First-principles data

compound; symmetry; method; remark; total magnetic moment per atom [μ_B/atom]; experimental value
Al₂Ga₂Zn₃Th₆Si₇; P3m1; r2SCAN; -; 0.00; -
Be₁₃YNaSe₁₅; P6̄c2; HSE06; -; 0.00; -
Cd11Zn4AlPTe15; Cm; HSE06; -; 0.00; -
V2MoO7; Pa-3; r2SCAN; -; 0.00; -
Th₃Y₄CsAs₆Te₂; R3̄m; r2SCAN; -; 0.00; -
V₉S₁₆; C2/m; r2SCAN; the magnetic order is undecided; 0.52; -
Zr₃AcBa₂AsO₈; P4/nmm; r2SCAN; -; 0.00; -
TaLiTe₂; P6₃/mmc; r2SCAN+rVV10; -; 0.00; -
La2SbN; P4/nmm; r2SCAN+rVV10; -; 0.00; -
Al₅Tc₃B; Cmcm; r2SCAN; the magnetic order is undecided; 0.00; -
ordered CoSe₀.₃₇₅S₁.₆₂₅; R3; r2SCAN; -; 0.33; -
Ni₇ZnAg₂₃BaF₄₈; P1̄; r2SCAN+U; the magnetic order is undecided; 0.09; -
GaTa₅Si₃; Pnma; r2SCAN; -; 0.00; -
CuTi₄O₂; P6₃/mmc; r2SCAN; -; 0.00; -
CsHf4O7N; Cm; r2SCAN; -; 0.00; -
Cu₂LiSbS₄; I4̄2m; HSE06; -; 0.00; -
AlRuLa; P4/nmm; r2SCAN; -; 0.00; -
InCl; F4̄3m; r2SCAN+rVV10; -; 0.00; -
HfAlLi₃O₅; Cm; r2SCAN; -; 0.00; -
Mn₅V₃Si₁₆; P2₁/m; r2SCAN; the magnetic order is undecided; 0.08; -
AgTiB; P3̄m1; r2SCAN; -; 0.00; -
Ga₈Ge; Fmmm; r2SCAN; -; 0.00; -
SnMn₃C; Pm3̄m; r2SCAN; -; 0.00; saturation moment per atom = 0.234 μB (cubic antiperovskite, powder, 5 K, SQUID magnetization)
Mn₃MgBa₈O₁₂; Pm; r2SCAN+U; -; 0.00; -